DFT (PBEsol) run on simple cubic Bi finished: c44 = 6.50 GPa, Poisson's ratio (Voigt–Reuss–Hill average) = 0.335; vs experiment: Bi (α-As type, R-3m): Poisson's ratio 0.33
PET-OMat-S (machine-learned potential) run on KLaSn2O6 [P4/mmm], +1% biaxial strain in the (110) plane finished: volume = 14 A^3/atom
DFT (PBE) run on orthorhombic ordered Cd0.5Zn0.5Bi2 [F222, no. 22] finished: calculated bandgap = 0.0 eV
GFN1-xTB (tight binding) run on cubic WS3 [Pm-3m, no. 221], +4.5% biaxial strain in the (001) plane, other dimensions held finished: energy relative to the unstrained structure = 77.14 meV/atom, average in-plane stress (tensile positive) = 9.347 GPa
DFT-LDA run on MnFe3 [C2/m], +1.5% uniaxial strain along [100] finished: unit-cell parameter a = 8.073 angstrom, unit-cell parameter b = 2.394 angstrom, length of lattice vector c = 4.136 angstrom, mass per unit volume = 9.404 g cm⁻³, mean nearest-neighbour (NN) spacing = 2.387 angstrom, smallest first-neighbour distance of iron = 2.386 angstrom
rigid-ion Morse (force field) run on orthorhombic TiZr2O6 [Immm, no. 71], at 1.5 GPa (remark: without LO-TO splitting) finished: highest phonon wavenumber at q = 0 (without LO–TO splitting) = 867 cm⁻¹
WC run on monoclinic HgMg5Te6 [Cm, no. 8] (remark: doubtful: it includes the strain energy of another functional's geometry) finished: ΔE_f = -0.7 eV per atom
DFT (PBEsol) run on MnFeCo3Ni3 [P-4m2], +2% biaxial strain in the (001) plane finished: magnetization M = 1.5 μB/atom
DFT-LDA run on trigonal In3P2As [P3m1, no. 156] finished: volume = 26 A^3/atom
DFT (PBE) run on HfWO5 [Pm] finished: ΔE_f = -2.7 eV per atom
GFN1-xTB (tight binding) run on orthorhombic In6PNAs4 [Pmm2, no. 25], +2.4% biaxial strain in the (001) plane finished: energy relative to the unstrained structure = 4.955 meV/atom, average in-plane stress (tensile positive) = 1.306 GPa
PET-OMat-S (machine-learned potential) run on orthorhombic BaBiO2Cl [Cmcm, no. 63] (remark: without LO-TO splitting) finished: highest phonon wavenumber at q = 0 (without LO–TO splitting) = 545 cm⁻¹
DFT (PBEsol) run on cubic BaTiO3, -1.5% uniaxial strain along [111] finished: volume = 12 A^3/atom; vs experiment: unstrained BaTiO3 (Pm-3m): volume 12.86 Å³/atom (diffraction)
DFT (PBE) run on Ni3Al [P-3m1] finished: maximum site-projected spin moment = 0.380 Bohr magnetons; vs experiment: Ni3Al (cubic Cu3Au type (L1_2), Pm-3m): ordered moment 0.075 μB (for Ni, magnetisation)
rev-vdW-DF2 run on rhombohedral Li4TaBiNb2O12 [R3, no. 146], -3% uniaxial strain along [0001] finished: calculated bandgap = 2.2 eV
HSE06 hybrid DFT run on tetragonal LuVS4 [I41/amd, no. 141], -3% uniaxial strain along [110] finished: calculated bandgap = 1.4 eV
PBE+D3(BJ) run on hexagonal ordered W0.5Mo0.5S2 [P-6m2, no. 187], +3% biaxial strain in the (0001) plane, other dimensions held finished: mean nearest-neighbour (NN) spacing = 2.425 angstrom, smallest first-neighbour distance of tungsten = 2.428 angstrom, longest W–neighbour distance in the first coordination sphere = 2.428 angstrom
DFT (PBEsol) run on Tl2InBr3 [Cmmm] finished: calculated bandgap = 1.1 eV
DFT (PBEsol) run on BaBi2 [Cmcm] finished: ΔE_f = -0.7 eV per atom
DFT (PBEsol) run on orthorhombic MnCoNi2 [Pmmm, no. 47], +1% uniaxial strain along [100] finished: unit-cell parameter a = 2.486 angstrom, unit-cell parameter b = 3.486 angstrom, length of lattice vector c = 4.944 angstrom, mass per unit volume = 8.962 g cm⁻³, mean nearest-neighbour (NN) spacing = 2.443 angstrom, smallest first-neighbour distance of cobalt = 2.459 angstrom
PBEsol+U run on CdMnCl4, sheet, +2.4% biaxial strain in its plane finished: maximum site-projected spin moment = 4.650 Bohr magnetons, energy relative to the unstrained structure = 5.722 meV/atom, average in-plane stress (tensile positive) = 0.950 N/m
r2SCAN meta-GGA run on monoclinic TaWMo2 [P2/m, no. 10], -2% biaxial strain in the (001) plane finished: unit-cell parameter a = 2.719 angstrom, unit-cell parameter b = 4.400 angstrom, length of lattice vector c = 5.391 angstrom, mass per unit volume = 14.52 g cm⁻³, mean nearest-neighbour (NN) spacing = 2.713 angstrom, smallest first-neighbour distance of molybdenum = 2.711 angstrom
DFT (PBEsol) run on ThZnSe3 [Cmcm] finished: conduction-band effective mass = 0.20 m0
r2SCAN meta-GGA run on HfSnS2Se2, atomically thin sheet, -1% uniaxial strain in its plane, at right angles to a shortest lattice vector finished: energy relative to the unstrained structure = 0.833 meV/atom, in-plane uniaxial stress (+ tensile, − compressive) = -0.614 N/m
DFT (PBEsol) run on orthorhombic InNbO4 [Cmmm, no. 65], at 15 GPa finished: unit-cell parameter a = 6.605 angstrom, unit-cell parameter b = 6.724 angstrom, length of lattice vector c = 3.090 angstrom, mass per unit volume = 6.575 g cm⁻³, mean nearest-neighbour (NN) spacing = 1.963 angstrom, minimum pair distance r_min around In sites = 2.079 angstrom
PBE+U run on NaAuCo2O3 [P212121] finished: magnetization M = 0.0 μB/atom
PW91+SOC run on NbSnS4, atomically thin sheet finished: calculated bandgap = 0.0 eV
rev-vdW-DF2 run on tetragonal ordered CdTe0.5Se0.5 [P4/mmm, no. 123] finished: ΔE_f = -0.3 eV per atom
DFT (PBEsol) run on trigonal ordered In1.5Al1.5N2Sb [P3m1, no. 156] finished: average DOS within approximately ±0.4 eV of the Fermi level = 0.208 states/eV per atom
HSE06 hybrid DFT run on PbSi5C6 [P3m1] finished: calculated bandgap = 1.0 eV
PET-OMat-S (machine-learned potential) run on hexagonal Na6NAs [P-6m2, no. 187] finished: ΔE_f = 0.0 eV per atom
PET-OMat-S (machine-learned potential) run on orthorhombic Hf2Nb3 [Fmmm, no. 69], +1.5% biaxial strain in the (100) plane finished: volume = 20 A^3/atom